Calculated properties

Formula & Symmetry & Method & Remark & Result & expt. \\
\hline
Na2ZnGe2S6 & Cc & DFT-PBEsol & - & unit-cell parameter a 7.278 Å; lattice parameter b 12.315 Å; c 11.446 Å; unit-cell angle β 100.72 degrees & - \\
Nb2AlC MAX phase & P63/mmc, no. 194 & rev-vdW-DF2 & - & bulk modulus B 180 GPa & bulk modulus = 209 GPa (MAX phase) \\
β-RuP4 & P-1 & PBE0 & - & theoretical Eg 2.62 eV & band gap = 0.64 eV (h, triclinic, powder, 400 to 550 K, thermal gap, twice the resistivity activation energy, resistivity vs temperature) \\
Ni2 O4 Si1 & Fd-3m, no. 227 & revPBE+D3 & D3 may have made this false & cell volume per atom 9.4 Å^3/atom & volume = 9.30 Å³/atom (296 K, diffraction) \\
inverse spinel CuFe2O4 & Imma, no. 74 & B3LYP & - & cell volume per atom 10.8 Å^3/atom & - \\
BaDy2CuO5 & Pnma & HSEsol & - & unit-cell parameter a 12.027 Å; lattice parameter b 5.596 Å; c 7.065 Å & a = 12.206, b = 5.673, c = 7.136 Å (diffraction, on the paper's own axes) \\
alpha-Ca & - & optB86b-vdW & - & net magnetic moment μ 0.00 μB/atom & - \\
Ba1 O7 P2 Zn1 & P-1, no. 2 & HSE06+D3 & - & theoretical minimum direct energy gap 6.63 eV & - \\